First-principles data

alpha-Li$_3$CrF$_6$
functional: HSE06
computed band gap: 6.10 eV

Sc$_3$SiN$_2$ [P6$_3$/mmc], (10$\bar{1}$1) facet
functional: r2SCAN
surface energy: 1.63 J/m²

iridium aluminum silicide IrAlSi$_6$ [R$\bar{3}$], gap: HSE06, wavelength: 633, thickness: 500
functional: r2SCAN with independent particles and HSE06's gap, where absorption reaches 1 per μm
remark: by direct transitions alone, 0.64 eV above the indirect gap
photon energy at which absorption reaches 1 per μm: 1.54 eV

LiCu2Mn6Te9 [P3m1]
functional: r2SCAN
remark: the magnetic order is undecided
largest atomic moment: 4.38 μB
magnetisation: 0.24 T
size of the spin polarisation at Fermi level: 40 %
lead of parallel spins over the best other order: -6 meV per magnetic atom

Nb2VO3 [P4/mmm], no spin
functional: r2SCAN+U
volume: 11.7 Å³ per atom

Ge$_5$Te$_3$SeS [R3m]
functional: HSE06
computed band gap: 0.68 eV

BiCoO(PO4) [P21/c]
functional: HSE06, on the structure from r2SCAN+U
electronic permittivity: 3.69

Be13SnTe14 [P3m1]
functional: r2SCAN+rVV10
shear modulus: 40 GPa
Young's modulus: 97 GPa

manganese niobium oxide Mn$_3$NbO$_8$ [P2]
functional: r2SCAN+U
remark: the magnetic order is undecided
largest atomic moment: 3.28 μB
magnetisation: 0.97 T
size of the spin polarisation at Fermi level: 100 %
lead of parallel spins over the best other order: 5 meV per magnetic atom

Zn$_4$GeTe$_5$ [P3m1]
functional: r2SCAN+rVV10
density: 5.75 g/cm³
energy above competing phases: 28 meV/atom
cohesive energy: 2.74 eV/atom

copper magnesium indium sulfide Cu$_2$MgIn$_2$S$_5$ [Cm]
functional: HSE06
volume: 21.8 Å³ per atom

SrCu$_9$Zn$_4$ intermetallic [I4/mcm]
functional: r2SCAN
resistivity at 300 K of a square wire 8 nm wide in r2SCAN: 18.0 μΩ cm

nickel zinc germanide Ni$_3$Zn$_3$Ge$_4$ [Im$\bar{3}$m], (110) facet, ISPIN = 1
functional: r2SCAN
work function: 4.48 eV

HgSbF6 [P-1]
functional: r2SCAN+rVV10
net magnetic moment: 0.00 μB per atom

L21 Cu$_2$HfAl
functional: PBEsol
volume: 14.4 Å³ per atom

La$_3$Ag$_3$Sc$_4$Ge$_6$O$_{24}$ [I4$_1$22]
functional: r2SCAN
density: 5.55 g/cm³
energy above competing phases: 7 meV/atom
cohesive energy: 5.76 eV/atom

NdAsSe [Imm2], gap: HSE06, wavelength: 589, thickness: 500
functional: r2SCAN+rVV10 with independent particles and HSE06's gap
spread of the onset of absorption between polarisations: 0.46 eV
absorption coefficient at 589 nm: 30.40 per μm
limiting solar efficiency of a film 500 nm thick: 10.3 %
electronic permittivity by independent particles: 23.77

IrGeP [Pmn2$_1$], (110) facet
functional: r2SCAN
work function: 4.93 eV

TeO$_2$ [Pnma]
functional: r2SCAN
formation energy: -0.98 eV per atom
experiment: TeO2 (P41212): formation enthalpy -321.7 kJ/mol, or -1.111 eV/atom (298 K)

cadmium zinc antimonide CdZnSb$_2$ [Pca2$_1$]
functional: r2SCAN+rVV10
formation energy: -0.05 eV per atom

iron titanium niobium oxide FeTi$_2$NbO$_8$ [C2/m]
functional: r2SCAN+U
shear modulus: 109 GPa
Young's modulus: 280 GPa

bcc Li
functional: r2SCAN
volume: 21.0 Å³ per atom
experiment: volume 21.61 Å³/atom (293 K, diffraction)

W$_6$RuPt intermetallic [Pm$\bar{3}$]
functional: r2SCAN
density: 18.64 g/cm³
energy above competing phases: 174 meV/atom
cohesive energy: 7.39 eV/atom
states at Fermi level: 0.86 per eV per atom

lanthanum rhodium arsenide LaRhAs [I4$_1$md], spin-orbit: if heavy
functional: anisotropic Eliashberg theory in r2SCAN
superconducting temperature by anisotropic Eliashberg theory in r2SCAN, with any correction for spin-orbit coupling: 1.9 K